Computed values

Calculations on a thin film exposing the (100) face of ZrTiO4 (≈10 Å thick, O → S substitution at the outermost O sites) with PBEsol yield an ionization energy of 7.2 eV. With PBE+D3(BJ), we obtain for InGaSe2 in Cm an a of 11.14 Å, a b of 3.967 Å, a mass density of 5.783 g/cm³, an average nearest-neighbor distance ⟨dNN⟩ of 2.577 Å, a lattice angle β of the conventional cell of 109.8 deg and an average distance from Ga to its 4 nearest neighbors of 2.553 Å. Calculations on L11 PtAg in R-3m with WC yield a calculated energy gap of 0.0 eV. With HSE03, we obtain for Pb2SnS2Te(11-20) surface in P3m1 (t_film = 6.5 Å) an ionization energy of 4.6 eV. With r2SCAN, we obtain for Mn substituting for Cu (next to 4 Cu and 8 Ni) in Cu3Ni5 in I4/mmm (16.7% Mn) a total spin moment per cell of 9.38 μB and a highest spin moment of any atom of 3.719 μB. Calculations on monoclinic ZrO2(010) surface in P2_1/c (t_film = 7.8 Å) with r²SCAN+rVV10 yield a calculated energy gap of 2.5 eV. Experiment gives bulk ZrO2 (P21/c) a band gap of 5.5 eV. Calculations on GeSiO4 in P2_12_12 with MACE-MPA-0 (machine-learned potential) yield a ΔHf of -2.2 eV/atom. Calculations on the (001) surface of delta′-Ti2N in I41/amd (8.8 Å film) with r2SCAN yield a surface energy γ of 2.1 J/m^2. With r2SCAN, we obtain for TiAl2(010) surface in Cmmm (t_film = 12.2 Å) a density of states within about 0.2 eV of the Fermi energy of 0.441 states/eV per atom. Calculations on the (11-20) surface of CdHgZnS3 in P3m1 (6.1 Å film) with HSE06@PBE yield a calculated smallest valence-to-conduction band gap at the same k-point of 2.460 eV. With PET-OMAD-S (machine-learned potential), we obtain for the (010) surface of Pt4GeSi in C2/m (8.0 Å film) a surface energy γ of 1.6 J/m^2. Calculations on hcp Zr(0001) surface (t_film = 10.3 Å) with EAM (force field) yield a surface energy γ of 1.5 J/m^2. When Zr (α (hcp), P63/mmc) is measured, the mean surface energy is 1.9 J/m².